PBEsol run on BaTiO3 (Amm2), -2.4% biaxial strain in the (001) plane finished: length of lattice vector a = 3.866 Å, unit-cell edge length b = 5.548 Å, unit-cell edge length c = 5.788 Å, theoretical density = 6.239 g/cm³, ⟨d_NN⟩ = 2.057 Å, smallest first-neighbour distance of titanium = 1.866 Å [measured: BaTiO3 (Amm2): a = 3.983, b = 5.675, c = 5.692 Å (neutron diffraction, on the paper's own axes); unstrained BaTiO3 (HT phase): density 6.1 g/cm³]
PBE run on Cd2B2O5 (P-1), +0.5% biaxial strain in the (010) plane finished: length of lattice vector a = 3.542 Å, unit-cell edge length b = 6.435 Å, unit-cell edge length c = 10.12 Å, theoretical density = 4.893 g/cm³, ⟨d_NN⟩ = 1.568 Å, smallest first-neighbour distance of cadmium = 2.232 Å [measured: Cd2B2O5 (P-1): a = 3.449, b = 6.36, c = 9.95 Å (X-ray structure determination, on the paper's own axes)]